Computed values

crystal  symmetry  functional  cell volume per atom [Å^3/atom]  lab value
AlGa3As4  Pm-3m  DFT-PBE  19.5  -
N5Ni3ScV  Amm2  DFT-PBEsol  13.7  -
GeHfO7Y2  Cm  MACE-MPA-0 (machine-learned potential)  15.5  -
Ge3Pd4Si  I4mm  PET-OMAD-S (machine-learned potential)  15.0  -
InGa2PSb2  Cm  DFT (LDA)  26.6  -
Ir4ScSm  F-43m  DFT-PBEsol  17.2  -
C2Hf5N4Zr  Cmmm  DFT-PBE  12.0  -
ScGaAlN3  P3m1  DFT-PBEsol  12.0  -
Al6In  C2/m  DFT-PBEsol  17.6  -
ZrHfTi2O8  Pm  DFT (LDA)  18.3  -
MoW  Imma  DFT-PBEsol  15.5  -
CrO4Pb  Cmmm  DFT-PBEsol  11.7  CrO4Pb (P21/c): volume 14.67 Å³/atom (diffraction)
NbS2Se6TaW2  Pm  PBE+D3(BJ)  19.9  -
Mg3Si2GeP6  P31m  DFT-PBEsol  21.5  -
Al2N3Y  P-3m1  DFT-PBE  10.6  -
Sn3GeS6Se2  C2/m  PET-OMAD-S (machine-learned potential)  22.7  -